Simulation summary

With PET-OMat-S (machine-learned potential), we obtain for ordered Hg<sub>0.4</sub>Zn<sub>0.6</sub>S<sub>0.6</sub>Se<sub>0.4</sub> (R3m, #160) (remark: without LO-TO splitting) a highest Γ-point phonon frequency of 316 cm^-1.
With MACE-MPA-0 (machine-learned potential), we obtain for CaPbO<sub>2</sub>S (P4mm, #99) a Hill shear modulus of 26.55 GPa, an E<sub>Hill</sub> of 68.46 GPa, a stiffness matrix element C11 of 94.64 GPa, a stiffness matrix element C12 of 33.81 GPa, a stiffness matrix element C13 of 32.61 GPa and a stiffness matrix element C33 of 100.2 GPa.
Calculations on Li<sub>7</sub>TaO<sub>6</sub> (R3, #146) (-1.2% axial strain in the [0001] direction) with r2SCAN yield a computed E<sub>g</sub>^dir of 5.248 eV.
Calculations on ordered AlP<sub>0.2</sub>As<sub>0.4</sub>Sb<sub>0.4</sub> (Imm2, #44) with PBEsol yield a hole effective mass (harmonic mean over directions) of 0.222 m_e, a Hill shear modulus of 35.22 GPa, an E<sub>Hill</sub> of 89.71 GPa, a Poisson's ratio (Voigt–Reuss–Hill average) of 0.273 and an empirically predicted hardness H<sub>V</sub> of 5.319 GPa.
Calculations on CaAuAg (Imm2) with HSE03 (remark: without LO-TO splitting) yield a highest Γ-point phonon frequency of 189 cm^-1.
With HSE06, we obtain for HfIrGe2 (P4/nmm) an E<sub>form</sub> of -0.62 eV per atom.
In experiments on unstrained Sb2Te3 (R-3m), the volume is 31.24 Å³/atom (diffraction). With optB88-vdW, we obtain for rhombohedral Sb<sub>2</sub>Te<sub>3</sub> (R-3m, #166) (+0.8% axial strain in the [1-100] direction) a cell volume per atom of 33.6 A^3/atom.
Experiment gives MgS (Fm-3m) a volume of 17.61 Å³/atom (diffraction). With SG4, we obtain for MgS (R3m, #160) a cell volume per atom of 22.4 A^3/atom.